Simulation summary

Ba2SiAs4 in I-42d, temperature: 300 by Boltzmann equation in r2SCAN → directionally averaged lattice thermal conductivity κ$_{L}$ at 300 K from the r2SCAN phonon BTE 1.22 W/(m K), r2SCAN BTE phonon thermal conductivity κ$_{ph}$ in the direction of poorest heat conduction at 300 K 1.11 W/(m K), r2SCAN Boltzmann-transport lattice thermal conductivity anisotropy (highest/lowest direction) at 300 K 1.15, average phonon linewidth-to-frequency ratio at 300 K from the Boltzmann transport equation with r2SCAN 2.28 %, proportion of κ$_{L}$ due to wave-like phonon tunnelling at 300 K (Boltzmann equation, r2SCAN) 12.03 %
K1 Lu1 Mg6 S8 in R$\bar{3}$m, temperature: 300 by Boltzmann equation in r2SCAN → directionally averaged lattice thermal conductivity κ$_{L}$ at 300 K from the r2SCAN phonon BTE 9.60 W/(m K), lattice thermal conductivity along the least conductive direction at 300 K (r2SCAN) 2.60 W/(m K), κ$_{ph}$ anisotropy (most conductive over least conductive direction) at T = 300 K in r2SCAN 5, r2SCAN average phonon linewidth-to-frequency ratio at 300 K 0.9 %, proportion of κ$_{L}$ due to wave-like phonon tunnelling at 300 K (Boltzmann equation, r2SCAN) 1.69 %
Br2 Ni1 Pt1 S2 in P$\bar{3}$m1, temperature: 300 by Boltzmann equation in r2SCAN+rVV10 (remark: without scattering by spins) → directionally averaged lattice thermal conductivity κ$_{L}$ at 300 K from the r2SCAN phonon BTE 26.55 W/(m K), r2SCAN BTE phonon thermal conductivity κ$_{ph}$ in the direction of poorest heat conduction at 300 K 0.85 W/(m K), r2SCAN+rVV10 anisotropy ratio (max/min) of the lattice thermal conductivity at 300 K 46.5
Cu2 Hg1 Si1 Te4 in I$\bar{4}$2m, temperature: 300 by Boltzmann equation in r2SCAN+rVV10 → directionally averaged lattice thermal conductivity κ$_{L}$ at 300 K from the r2SCAN phonon BTE 2.61 W/(m K), r2SCAN BTE phonon thermal conductivity κ$_{ph}$ in the direction of poorest heat conduction at 300 K 2.13 W/(m K), r2SCAN Boltzmann-transport lattice thermal conductivity anisotropy (highest/lowest direction) at 300 K 1.34, average phonon linewidth-to-frequency ratio at 300 K from the Boltzmann transport equation with r2SCAN 2.14 %, proportion of κ$_{L}$ due to wave-like phonon tunnelling at 300 K (Boltzmann equation, r2SCAN) 3.23 %
Be26 O27 Zn1 in F$\bar{4}$3m, temperature: 300 by Boltzmann equation in r2SCAN → directionally averaged lattice thermal conductivity κ$_{L}$ at 300 K from the r2SCAN phonon BTE 84.39 W/(m K), lattice thermal conductivity along the least conductive direction at 300 K (r2SCAN) 84.4 W/(m K), r2SCAN Boltzmann-transport lattice thermal conductivity anisotropy (highest/lowest direction) at 300 K 1.00, average phonon linewidth-to-frequency ratio at 300 K from the Boltzmann transport equation with r2SCAN 0.23 %
Ca1 Nb4 O8 Sr2 Te1 in P2$_{1}$/m, temperature: 300 by Boltzmann equation in r2SCAN → directionally averaged lattice thermal conductivity κ$_{L}$ at 300 K from the r2SCAN phonon BTE 7.48 W/(m K), lattice thermal conductivity along the least conductive direction at 300 K (r2SCAN) 1.82 W/(m K), κ$_{ph}$ anisotropy (most conductive over least conductive direction) at T = 300 K in r2SCAN 5.7, r2SCAN average phonon linewidth-to-frequency ratio at 300 K 0.9 %, proportion of κ$_{L}$ due to wave-like phonon tunnelling at 300 K (Boltzmann equation, r2SCAN) 5.19 %
potassium aluminate in Pna2$_{1}$, temperature: 300 by Boltzmann equation in r2SCAN+rVV10 → directionally averaged lattice thermal conductivity κ$_{L}$ at 300 K from the r2SCAN phonon BTE 2.02 W/(m K), r2SCAN BTE phonon thermal conductivity κ$_{ph}$ in the direction of poorest heat conduction at 300 K 1.89 W/(m K), r2SCAN Boltzmann-transport lattice thermal conductivity anisotropy (highest/lowest direction) at 300 K 1.10, r2SCAN+vdW average phonon linewidth-to-frequency ratio at 300 K 7.2 %, off-diagonal share of the phonon thermal conductivity at 300 K (r2SCAN including dispersion interactions) 38 %
schafarzikite-type MgSb$_{2}$O$_{4}$, temperature: 300 by Boltzmann equation in r2SCAN → directionally averaged lattice thermal conductivity κ$_{L}$ at 300 K from the r2SCAN phonon BTE 4.51 W/(m K), r2SCAN BTE phonon thermal conductivity κ$_{ph}$ in the direction of poorest heat conduction at 300 K 3.54 W/(m K), r2SCAN Boltzmann-transport lattice thermal conductivity anisotropy (highest/lowest direction) at 300 K 1.82, average phonon linewidth-to-frequency ratio at 300 K from the Boltzmann transport equation with r2SCAN 1.71 %, proportion of κ$_{L}$ due to wave-like phonon tunnelling at 300 K (Boltzmann equation, r2SCAN) 6.65 %
Li2HgGeTe4 in I-42m, temperature: 300 by Boltzmann equation in r2SCAN → directionally averaged lattice thermal conductivity κ$_{L}$ at 300 K from the r2SCAN phonon BTE 1.46 W/(m K), r2SCAN BTE phonon thermal conductivity κ$_{ph}$ in the direction of poorest heat conduction at 300 K 1.08 W/(m K), r2SCAN Boltzmann-transport lattice thermal conductivity anisotropy (highest/lowest direction) at 300 K 1.52, average phonon linewidth-to-frequency ratio at 300 K from the Boltzmann transport equation with r2SCAN 3.33 %, proportion of κ$_{L}$ due to wave-like phonon tunnelling at 300 K (Boltzmann equation, r2SCAN) 4.17 %
ScSbO4 in I41md, temperature: 300 by Boltzmann equation in r2SCAN → directionally averaged lattice thermal conductivity κ$_{L}$ at 300 K from the r2SCAN phonon BTE 19.56 W/(m K), r2SCAN BTE phonon thermal conductivity κ$_{ph}$ in the direction of poorest heat conduction at 300 K 18.31 W/(m K), r2SCAN Boltzmann-transport lattice thermal conductivity anisotropy (highest/lowest direction) at 300 K 1.20, average phonon linewidth-to-frequency ratio at 300 K from the Boltzmann transport equation with r2SCAN 1.10 %, proportion of κ$_{L}$ due to wave-like phonon tunnelling at 300 K (Boltzmann equation, r2SCAN) 2.06 %
S1 Te8 in C2, temperature: 300 by Boltzmann equation in r2SCAN+rVV10 → directionally averaged lattice thermal conductivity κ$_{L}$ at 300 K from the r2SCAN phonon BTE 1.11 W/(m K), r2SCAN BTE phonon thermal conductivity κ$_{ph}$ in the direction of poorest heat conduction at 300 K 0.83 W/(m K), r2SCAN Boltzmann-transport lattice thermal conductivity anisotropy (highest/lowest direction) at 300 K 1.80, average phonon linewidth-to-frequency ratio at 300 K from the Boltzmann transport equation with r2SCAN 2.37 %, proportion of κ$_{L}$ due to wave-like phonon tunnelling at 300 K (Boltzmann equation, r2SCAN) 8.63 %
rock-salt calcia in Fm$\bar{3}$m, temperature: 300, grain: 20 by Boltzmann equation in r2SCAN → directionally averaged lattice thermal conductivity κ$_{L}$ at 300 K from the r2SCAN phonon BTE 28.21 W/(m K), r2SCAN BTE phonon thermal conductivity κ$_{ph}$ in the direction of poorest heat conduction at 300 K 28.21 W/(m K), r2SCAN Boltzmann-transport lattice thermal conductivity anisotropy (highest/lowest direction) at 300 K 1.00, average phonon linewidth-to-frequency ratio at 300 K from the Boltzmann transport equation with r2SCAN 1.51 %, proportion of κ$_{L}$ due to wave-like phonon tunnelling at 300 K (Boltzmann equation, r2SCAN) 0.53 %, mean phonon thermal conductivity κ$_{ph}$ at 300 K and 20 nm grain size calculated with the r2SCAN functional 10.2 W/(m K); vs experiment: thermal conductivity = 13.9 W/(m K) (ceramic, pore-free)
BiGeTe3 in R-3, temperature: 300 by Boltzmann equation in r2SCAN+rVV10 (remark: relaxed again to a c axis 7% shorter than its try's) → directionally averaged lattice thermal conductivity κ$_{L}$ at 300 K from the r2SCAN phonon BTE 1.82 W/(m K), r2SCAN BTE phonon thermal conductivity κ$_{ph}$ in the direction of poorest heat conduction at 300 K 0.74 W/(m K), r2SCAN Boltzmann-transport lattice thermal conductivity anisotropy (highest/lowest direction) at 300 K 3.18, average phonon linewidth-to-frequency ratio at 300 K from the Boltzmann transport equation with r2SCAN 1.62 %, proportion of κ$_{L}$ due to wave-like phonon tunnelling at 300 K (Boltzmann equation, r2SCAN) 4.62 %
hafnium germanate in I4$_{1}$/amd, temperature: 300 by Boltzmann equation in r2SCAN → directionally averaged lattice thermal conductivity κ$_{L}$ at 300 K from the r2SCAN phonon BTE 12.95 W/(m K), r2SCAN BTE phonon thermal conductivity κ$_{ph}$ in the direction of poorest heat conduction at 300 K 12.26 W/(m K), r2SCAN Boltzmann-transport lattice thermal conductivity anisotropy (highest/lowest direction) at 300 K 1.17, average phonon linewidth-to-frequency ratio at 300 K from the Boltzmann transport equation with r2SCAN 1.37 %, proportion of κ$_{L}$ due to wave-like phonon tunnelling at 300 K (Boltzmann equation, r2SCAN) 2.85 %
Ir1 Pt2 Se5 Te1 in Pm, temperature: 300 by Boltzmann equation in r2SCAN → directionally averaged lattice thermal conductivity κ$_{L}$ at 300 K from the r2SCAN phonon BTE 18.09 W/(m K), lattice thermal conductivity along the least conductive direction at 300 K (r2SCAN) 3.38 W/(m K), κ$_{ph}$ anisotropy (most conductive over least conductive direction) at T = 300 K in r2SCAN 10.3, r2SCAN average phonon linewidth-to-frequency ratio at 300 K 0.3 %, proportion of κ$_{L}$ due to wave-like phonon tunnelling at 300 K (Boltzmann equation, r2SCAN) 0.49 %
Ge7 O16 Ti1 in Cmmm, temperature: 300 by Boltzmann equation in r2SCAN → directionally averaged lattice thermal conductivity κ$_{L}$ at 300 K from the r2SCAN phonon BTE 27.33 W/(m K), lattice thermal conductivity along the least conductive direction at 300 K (r2SCAN) 25.3 W/(m K), r2SCAN Boltzmann-transport lattice thermal conductivity anisotropy (highest/lowest direction) at 300 K 1.23, average phonon linewidth-to-frequency ratio at 300 K from the Boltzmann transport equation with r2SCAN 1.10 %
Al1 Ir1 O3 in P6$_{3}$/mmc, temperature: 300 by Boltzmann equation in r2SCAN → directionally averaged lattice thermal conductivity κ$_{L}$ at 300 K from the r2SCAN phonon BTE 116.61 W/(m K), lattice thermal conductivity along the least conductive direction at 300 K (r2SCAN) 39.0 W/(m K), r2SCAN Boltzmann-transport lattice thermal conductivity anisotropy (highest/lowest direction) at 300 K 3.99, average phonon linewidth-to-frequency ratio at 300 K from the Boltzmann transport equation with r2SCAN 0.29 %, proportion of κ$_{L}$ due to wave-like phonon tunnelling at 300 K (Boltzmann equation, r2SCAN) 0.18 %
HfSiO4 in I41/amd, temperature: 300 by Boltzmann equation in r2SCAN → directionally averaged lattice thermal conductivity κ$_{L}$ at 300 K from the r2SCAN phonon BTE 20.31 W/(m K), lattice thermal conductivity along the least conductive direction at 300 K (r2SCAN) 19.3 W/(m K), r2SCAN Boltzmann-transport lattice thermal conductivity anisotropy (highest/lowest direction) at 300 K 1.15, average phonon linewidth-to-frequency ratio at 300 K from the Boltzmann transport equation with r2SCAN 1.00 %, proportion of κ$_{L}$ due to wave-like phonon tunnelling at 300 K (Boltzmann equation, r2SCAN) 1.60 %; vs experiment: thermal conductivity = 11 W/(m K) (polycrystal, 295 K)
NiAs-type magnesium sulphide, temperature: 300, grain: 20 by Boltzmann equation in r2SCAN+rVV10 → directionally averaged lattice thermal conductivity κ$_{L}$ at 300 K from the r2SCAN phonon BTE 10.31 W/(m K), r2SCAN BTE phonon thermal conductivity κ$_{ph}$ in the direction of poorest heat conduction at 300 K 9.78 W/(m K), r2SCAN Boltzmann-transport lattice thermal conductivity anisotropy (highest/lowest direction) at 300 K 1.16, average phonon linewidth-to-frequency ratio at 300 K from the Boltzmann transport equation with r2SCAN 1.45 %, proportion of κ$_{L}$ due to wave-like phonon tunnelling at 300 K (Boltzmann equation, r2SCAN) 2.44 %, orientationally averaged lattice contribution to the thermal conductivity for a crystallite size of 20 nm at 300 K (vdW-corrected r2SCAN) 5.8 W/(m K)
Al1 Hg1 Rb1 Se3 in P2$_{1}$/c, temperature: 300 by Boltzmann equation in r2SCAN → directionally averaged lattice thermal conductivity κ$_{L}$ at 300 K from the r2SCAN phonon BTE 0.34 W/(m K), r2SCAN BTE phonon thermal conductivity κ$_{ph}$ in the direction of poorest heat conduction at 300 K 0.20 W/(m K), r2SCAN Boltzmann-transport lattice thermal conductivity anisotropy (highest/lowest direction) at 300 K 2.75, r2SCAN average phonon linewidth-to-frequency ratio at 300 K 4.2 %, r2SCAN coherence fraction κ$_{C}$/(κ$_{P}$ + κ$_{C}$) at 300 K 30 %
Ga3 O4 in C2/m, temperature: 300 by Boltzmann equation in r2SCAN → directionally averaged lattice thermal conductivity κ$_{L}$ at 300 K from the r2SCAN phonon BTE 14.00 W/(m K), lattice thermal conductivity along the least conductive direction at 300 K (r2SCAN) 6.56 W/(m K), κ$_{ph}$ anisotropy (most conductive over least conductive direction) at T = 300 K in r2SCAN 3.5, r2SCAN average phonon linewidth-to-frequency ratio at 300 K 1.3 %, proportion of κ$_{L}$ due to wave-like phonon tunnelling at 300 K (Boltzmann equation, r2SCAN) 2.00 %
LuAgV2Te4 in P21/m, temperature: 300 by Boltzmann equation in r2SCAN (remark: without scattering by spins) → directionally averaged lattice thermal conductivity κ$_{L}$ at 300 K from the r2SCAN phonon BTE 0.85 W/(m K), r2SCAN BTE phonon thermal conductivity κ$_{ph}$ in the direction of poorest heat conduction at 300 K 0.57 W/(m K), r2SCAN Boltzmann-transport lattice thermal conductivity anisotropy (highest/lowest direction) at 300 K 1.90
Ge2 S1 Se1 in Pmc2$_{1}$, temperature: 300 by Boltzmann equation in r2SCAN+rVV10 → directionally averaged lattice thermal conductivity κ$_{L}$ at 300 K from the r2SCAN phonon BTE 4.56 W/(m K), r2SCAN BTE phonon thermal conductivity κ$_{ph}$ in the direction of poorest heat conduction at 300 K 1.55 W/(m K), r2SCAN Boltzmann-transport lattice thermal conductivity anisotropy (highest/lowest direction) at 300 K 5.76, average phonon linewidth-to-frequency ratio at 300 K from the Boltzmann transport equation with r2SCAN 1.23 %, proportion of κ$_{L}$ due to wave-like phonon tunnelling at 300 K (Boltzmann equation, r2SCAN) 1.71 %
As2 Mg1 O6 in P$\bar{3}$1m, temperature: 300 by Boltzmann equation in r2SCAN → directionally averaged lattice thermal conductivity κ$_{L}$ at 300 K from the r2SCAN phonon BTE 19.73 W/(m K), r2SCAN BTE phonon thermal conductivity κ$_{ph}$ in the direction of poorest heat conduction at 300 K 9.39 W/(m K), r2SCAN Boltzmann-transport lattice thermal conductivity anisotropy (highest/lowest direction) at 300 K 2.65, average phonon linewidth-to-frequency ratio at 300 K from the Boltzmann transport equation with r2SCAN 0.89 %, proportion of κ$_{L}$ due to wave-like phonon tunnelling at 300 K (Boltzmann equation, r2SCAN) 1.44 %
Ga4GeO4 in I-4, temperature: 300 by Boltzmann equation in r2SCAN → directionally averaged lattice thermal conductivity κ$_{L}$ at 300 K from the r2SCAN phonon BTE 17.26 W/(m K), lattice thermal conductivity along the least conductive direction at 300 K (r2SCAN) 17.2 W/(m K), r2SCAN Boltzmann-transport lattice thermal conductivity anisotropy (highest/lowest direction) at 300 K 1.02, average phonon linewidth-to-frequency ratio at 300 K from the Boltzmann transport equation with r2SCAN 0.92 %, proportion of κ$_{L}$ due to wave-like phonon tunnelling at 300 K (Boltzmann equation, r2SCAN) 0.68 %
AlAsO4 in Cmmm, temperature: 300 by Boltzmann equation in r2SCAN → directionally averaged lattice thermal conductivity κ$_{L}$ at 300 K from the r2SCAN phonon BTE 48.95 W/(m K), r2SCAN BTE phonon thermal conductivity κ$_{ph}$ in the direction of poorest heat conduction at 300 K 25.66 W/(m K), r2SCAN Boltzmann-transport lattice thermal conductivity anisotropy (highest/lowest direction) at 300 K 2.70, average phonon linewidth-to-frequency ratio at 300 K from the Boltzmann transport equation with r2SCAN 0.78 %, proportion of κ$_{L}$ due to wave-like phonon tunnelling at 300 K (Boltzmann equation, r2SCAN) 0.70 %
Li3 Ta1 Te4 in P$\bar{4}$3m, temperature: 300 by Boltzmann equation in r2SCAN → directionally averaged lattice thermal conductivity κ$_{L}$ at 300 K from the r2SCAN phonon BTE 1.04 W/(m K), r2SCAN BTE phonon thermal conductivity κ$_{ph}$ in the direction of poorest heat conduction at 300 K 1.04 W/(m K), r2SCAN Boltzmann-transport lattice thermal conductivity anisotropy (highest/lowest direction) at 300 K 1.00, r2SCAN average phonon linewidth-to-frequency ratio at 300 K 4.3 %, proportion of κ$_{L}$ due to wave-like phonon tunnelling at 300 K (Boltzmann equation, r2SCAN) 7.21 %
Al1 F6 Y1 in R$\bar{3}$, temperature: 300, grain: 20 by Boltzmann equation in r2SCAN → directionally averaged lattice thermal conductivity κ$_{L}$ at 300 K from the r2SCAN phonon BTE 2.00 W/(m K), r2SCAN BTE phonon thermal conductivity κ$_{ph}$ in the direction of poorest heat conduction at 300 K 1.77 W/(m K), r2SCAN Boltzmann-transport lattice thermal conductivity anisotropy (highest/lowest direction) at 300 K 1.39, average phonon linewidth-to-frequency ratio at 300 K from the Boltzmann transport equation with r2SCAN 4.10 %, proportion of κ$_{L}$ due to wave-like phonon tunnelling at 300 K (Boltzmann equation, r2SCAN) 18.00 %, mean phonon thermal conductivity κ$_{ph}$ at 300 K and 20 nm grain size calculated with the r2SCAN functional 1.6 W/(m K)
Ba4 Ca2 O24 Sn9 in C2/m, temperature: 300 by Boltzmann equation in r2SCAN → directionally averaged lattice thermal conductivity κ$_{L}$ at 300 K from the r2SCAN phonon BTE 5.14 W/(m K), r2SCAN average phonon linewidth-to-frequency ratio at 300 K 1.6 %, proportion of κ$_{L}$ due to wave-like phonon tunnelling at 300 K (Boltzmann equation, r2SCAN) 7.53 %
magnesium cobaltite in Fd$\bar{3}$m, temperature: 300, grain: 1000 by Boltzmann equation in r2SCAN → directionally averaged lattice thermal conductivity κ$_{L}$ at 300 K from the r2SCAN phonon BTE 64.30 W/(m K), r2SCAN BTE phonon thermal conductivity κ$_{ph}$ in the direction of poorest heat conduction at 300 K 64.30 W/(m K), r2SCAN Boltzmann-transport lattice thermal conductivity anisotropy (highest/lowest direction) at 300 K 1.00, average phonon linewidth-to-frequency ratio at 300 K from the Boltzmann transport equation with r2SCAN 0.39 %, proportion of κ$_{L}$ due to wave-like phonon tunnelling at 300 K (Boltzmann equation, r2SCAN) 1.68 %, direction-averaged κ$_{L}$ (r2SCAN, phonon BTE, 300 K, grain size 1000 nm) 47.75 W/(m K)
PtSe in P42/m, temperature: 300 by Boltzmann equation in r2SCAN → directionally averaged lattice thermal conductivity κ$_{L}$ at 300 K from the r2SCAN phonon BTE 16.94 W/(m K), r2SCAN BTE phonon thermal conductivity κ$_{ph}$ in the direction of poorest heat conduction at 300 K 14.56 W/(m K), r2SCAN Boltzmann-transport lattice thermal conductivity anisotropy (highest/lowest direction) at 300 K 1.24, r2SCAN average phonon linewidth-to-frequency ratio at 300 K 0.4 %, proportion of κ$_{L}$ due to wave-like phonon tunnelling at 300 K (Boltzmann equation, r2SCAN) 0.72 %
Mg4HgCd4S9 in P3m1, temperature: 300 by Boltzmann equation in r2SCAN → directionally averaged lattice thermal conductivity κ$_{L}$ at 300 K from the r2SCAN phonon BTE 4.44 W/(m K), lattice thermal conductivity along the least conductive direction at 300 K (r2SCAN) 1.11 W/(m K), κ$_{ph}$ anisotropy (most conductive over least conductive direction) at T = 300 K in r2SCAN 5.5, r2SCAN average phonon linewidth-to-frequency ratio at 300 K 2.1 %, proportion of κ$_{L}$ due to wave-like phonon tunnelling at 300 K (Boltzmann equation, r2SCAN) 4.49 %